Calculated properties

Task: estimate the HSE06 result for CsLi2BiBr6 (#148).
Answer: computed widest gap near the Fermi level 4.211 eV and computed gap between filled and empty levels 4.211 eV

Q: What does TASK give for a free-standing 2D crystal of WSTe (#51) (N = 2 layers)?
A: The electron affinity is 3.4 eV.

Q: What does SOGGA give for NbAu2(001) surface (#63) (d_slab = 12.0 Å)?
A: The density of states within about 0.2 eV of the Fermi level is 0.567 states/eV per atom.

Q: What does HSE06 give for the point defect Mn_Cd (site 5 of 5) in Cd8Se3Te5 (#8) (1/16 substitution)?
A: The computed widest gap near the Fermi level is 1.341 eV, the computed gap between filled and empty levels is 1.341 eV, the net spin moment of the cell is 5 μB and the largest spin moment on one atom is 4.560 μB.

Task: estimate the r²SCAN+D3(BJ)-ATM result for the point defect S_Se (site 4 of 6) in Cu3GaAl2Se6 (#5) (1/12 substitution).
Answer: substitution energy -0.4 eV

Task: estimate the r2SCAN result for TaNbCo (Fmmm).
Answer: lattice constant a 4.983 Å, lattice constant b 8.490 Å and lattice constant c 8.709 Å

Q: What does PET-OMat-S (machine-learned potential) give for the neutral point defect V_Ti (site 2 of 3) in MgTi5 (#187) (24-atom cell, Ti-rich growth conditions)?
A: The formation energy is 2.1 eV.

Task: estimate the r2SCAN result for the point defect Gd_Ta in orthorhombic LaTaO4 (1/4 substitution).
Answer: net spin moment of the cell 7 μB and largest spin moment on one atom 6.746 μB

Task: estimate the r2SCAN result for In2CuCl2Br2 (#139).
Answer: density of states within about 0.4 eV of the Fermi level 0.475 states/eV per atom

Task: estimate the HSE06 result for Mg substituting for Zn (site 2 of 2) in Sr4Pd5Zn3 (P-6m2) (1 in 9).
Answer: substitution energy 0.2 eV

Q: What does PBEsol give for Hf3Mn2Pd(110) surface (#123) (d_slab = 4.5 Å)?
A: The work function is 3.9 eV.

Q: What does r2SCAN give for KMnVF6(11-20) surface (#149) (d_slab = 10.9 Å)?
A: The mean distance to the nearest neighbour is 1.997 Å, the distance between the film's outermost nuclei is 10.08 Å and the shortest distance between two atoms is 1.814 Å.

Q: What does SCAN+rVV10 give for ZrRuPdGa (#119)?
A: The density of states within about 0.4 eV of the Fermi level is 0.301 states/eV per atom.

Task: estimate the r2SCAN result for WRh3(100) surface (#139) (d_slab = 7.6 Å).
Answer: density of states within about 0.2 eV of the Fermi level 0.963 states/eV per atom

Q: What does WC give for BaPdAg2In4 (R-3m)?
A: The density of states within about 0.4 eV of the Fermi level is 0.421 states/eV per atom.

Q: What does optB88-vdW give for BaAuZn2Si (I4mm)?
A: The density of states within about 0.4 eV of the Fermi level is 0.376 states/eV per atom.

Q: What does rev-vdW-DF2 give for NaCl-type CdS?
A: The shear modulus (Hill average) is 35.79 GPa, the Young's modulus (Hill average) is 92.38 GPa, the Poisson's ratio (Hill average) is 0.291, the longitudinal speed of sound in a polycrystal is 4.595 km/s, the transverse speed of sound in a polycrystal is 2.497 km/s and the elastic Debye temperature is 301.1 K.
In experiments on CdS (P63mc), the shear modulus is 15 GPa, the Young's modulus is 45 GPa, the Poisson's ratio is 0.364 (isotropic average of measured elastic constants), the transverse speed of sound is 1.79 km/s and the Debye temperature is 216 K (calorimetric, low-temperature limit, T = 0; Mn impurity present). In experiments on CdS (hexagonal, point group 6mm, P63mc), the longitudinal speed of sound is 4500 m/s (single crystal, extensional mode).

Task: estimate the rev-vdW-DF2 result for the point defect Cl_S in Ga4TeSe2S (#156) (1/4 substitution) (remark: doubtful: the moment doesn't fit the electron count, so bands are partly filled on this k-mesh).
Answer: net spin moment of the cell 0.556 μB and largest spin moment on one atom 0.043 μB

Task: estimate the HSE06 result for the (110) surface of Hf2Ru (P4/mmm) (9.1 Å film) (remark: doubtful: it includes the strain energy of another functional's geometry).
Answer: surface energy 2.0 J/m2

Q: What does r2SCAN give for Sr4Ni2Pt6Si3Ge5 (#42)?
A: The density is 9.256 g/cm³, the mean distance to the nearest neighbour is 2.625 Å, the lattice constant a is 8.609 Å, the lattice constant b is 8.649 Å, the lattice constant c is 20.10 Å and the mean distance from Si to its 4 nearest neighbours is 2.461 Å.

Q: What does r²SCAN+SOC give for a neutral Y-on-Au antisite (site 2 of 2) in YPtAu2 (I-4m2) (36-atom cell, from the pure elements) (remark: doubtful: it includes the strain energy of another functional's geometry)?
A: The formation energy is -0.2 eV.

Task: estimate the HSE06 result for Bi substituting for Pb (site 1 of 4) in Pb7Se5Te2 (C2/m) (1 in 21).
Answer: computed widest gap near the Fermi level 0.521 eV and computed gap between filled and empty levels 0.000 eV

Task: estimate the r2SCAN result for La2CoNiO6(11-20) surface (#148) (d_slab = 10.9 Å).
Answer: largest spin moment on one atom 2.278 μB

Q: What does r2SCAN give for the neutral point defect Hf_i in Hf2CSn (#166) (vs. pure elements, 28 atoms/cell)?
A: The formation energy is 4.6 eV.